First-principles data

Crystal, Symmetry, Case, experiment, Method, Remark, Result
Rb₂LiAlH₆ (110), Fm3̄m, 11.3 Å thick film, -, HSE06, -, conduction band minimum below the vacuum level 1.7 eV
ZrIr₂Zn, Fm3̄m, "Ru(Ir), substitution level 1/16", -, r2SCAN, -, ΔE_sub 0.4 eV
Mg₂InN (112̄0), R3̄m, 9.6 Å thick film, -, r²SCAN+D3(BJ)-ATM, -, theoretical energy band gap 0.0 eV
InGa2B2Sb5, R3m, "(11-20) surface, 6.1 Å film", -, r2SCAN, -, E_vac − E_VBM 4.2 eV
WMo₈Pt₃, P2/m, "Va(Pt)⁰ (next to 10 Mo and 2 W), calculated in a cell of 24 atoms", -, r2SCAN, -, average DOS within approximately ±0.4 eV of the Fermi level 0.863 states/eV per atom
Li3TaO4, I-43m, -, Li3TaO4 (C2/c): volume = 9.39 Å³/atom (diffraction), PBEsol, -, atomic volume 9 Å³ per atom
AuSn₂Sb (112̄0), R3m, 4.1 Å thick film, -, r2SCAN, -, vacuum work function 4.8 eV
SrMg2P2, P-3m1, "(11-20) surface, 10.7 Å film", -, PBEsol, -, conduction band minimum below the vacuum level 3.0 eV
Sc8Si3Te4Se, R-3m, -, -, r2SCAN, -, average DOS within approximately ±0.4 eV of the Fermi level 0.331 states/eV per atom
Ca₄MgSn₃, C2/c, "Ca(Sn)⁰ (next to 8 Ca and 2 Sn), calculated in a cell of 32 atoms", -, PBEsol, -, average nearest-neighbor outward relaxation at the defect site 0.164 Å; largest atomic shift in the host crystal 0.336 Å
WPt2, Cmcm, "(001) surface, 4.5 Å film", -, WC, -, average DOS within approximately ±0.2 eV of the Fermi level 0.859 states/eV per atom
ZrBrCl, -, "Se(Cl) in a sheet, 8.33% Se-doped", -, HISS, doubtful, conduction band minimum below the vacuum level 3.9 eV
MgSnSi₂O₆, R3, "isolated sheet, 2 layers thick", -, HSE06+D3, -, theoretical minimum direct energy gap 3.742 eV
CdHg₂Zn₂S₅, Cm, -, -, Stillinger-Weber (force field), -, isotropic shear modulus μ (Hill approximation) 27.28 GPa; Young's modulus (Voigt–Reuss–Hill average) 72.80 GPa; highest Γ-point phonon frequency of the simulation cell 442.4 cm⁻¹; mixing enthalpy with respect to Cm Hg₃Zn₂S₅ and Cm Cd₃Zn₂S₅ -0.422 meV/atom; Poisson's ratio (Voigt–Reuss–Hill average) 0.334; polycrystalline longitudinal elastic wave velocity vl 4.325 km s⁻¹
HfZr₃NbN₅, I4mm, "Va(Hf)⁰, 50 atoms per supercell, pure elements as reference", -, r²SCAN+SOC, doubtful: it includes the strain energy of another functional's geometry, formation energy 1.9 eV
HfPt₂S₃Se₃, -, "As(S) (site 2 of 3) in a sheet, substitution level 1/9", -, r2SCAN, -, "unit-cell edge length a 3.646 Å; unit-cell edge length b 18.21 Å; vertical height h between the lowest and highest atoms 3.406 Å; doped-site bond distance d_avg, averaged over the 3 nearest neighbours 2.504 Å; ΔA_atom/A_atom -0.686 %"